Simulation summary

According to PBE+U, trigonal VCsSe2O8 in P321 has a volume of 19 Å³/atom.

At the MACE-MPA-0 (machine-learned potential) level, cubic lithium strontium indium phosphide (LiSrIn3P4) in P-43m shows a volume of 27 Å³/atom.

At the AM05 level, orthorhombic Sn2GeSiO8 in Cmm2 (-1% biaxial strain parallel to (001)) shows a volume of 10 Å³/atom.

According to PET-MAD-S 1.6 (machine-learned potential), FeB-type PtY in Pnma (uniaxial [001] strain of +2.4%) has a volume of 22 Å³/atom.

At the vdW-DF-C09 level, rhombohedral BiSbTe3 in R3m shows a volume of 34 Å³/atom.

At the LDA level, 3C-carborundum in F-43m (uniaxial [001] strain of +1.2%) shows a volume of 10 Å³/atom. When unstrained SiC (F-43m) is measured, the volume is 10.35 Å³/atom (diffraction).

At the PBE level, monoclinic Hg6TeS2Se3 in Cm shows a volume of 31 Å³/atom.

According to PBE, rhombohedral manganese tungsten fluoride (MnWF6) in R-3 (+0.8% biaxial strain parallel to (0001)) has a volume of 17 Å³/atom.

At the rev-vdW-DF2 level, orthorhombic AlB2P3 in Fmm2 shows a volume of 19 Å³/atom.

According to r²SCAN, tetragonal strontium titanium niobium oxide (Sr2TiNbO6) in P4/mmm has a volume of 13 Å³/atom.

At the PBEsol level, AlCu in P4/mmm (+2.25% biaxial strain in the (001) plane) shows a volume of 13 Å³/atom. In experiments on unstrained AlCu (C2/m), the volume is 14.03 Å³/atom (diffraction).

According to SevenNet-l3i5 (machine-learned potential), trigonal ruthenium cobalt nickel silicide (RuCoNiSi6) in P3m1 (uniaxial [1-100] strain of +1%) has a volume of 14 Å³/atom.

At the r²SCAN level, monoclinic hafnium zirconium nitride (Hf3Zr2N5) in C2/m (uniaxial [100] strain of -3%) shows a volume of 12 Å³/atom.

At the PBE+D3(BJ) level, tellurium-I (-2% biaxial strain parallel to (0001)) shows a volume of 31 Å³/atom. When unstrained Te (P3121) is measured, the volume is 33.99 Å³/atom (diffraction).

According to MACE-MPA-0 (machine-learned potential), Ba3P in P63/mcm has a volume of 56 Å³/atom.

According to PBE+D3(BJ), trigonal lead gallium telluride (PbGa4Te7) in P-3m1 (-1.5% biaxial strain parallel to (0001)) has a volume of 27 Å³/atom.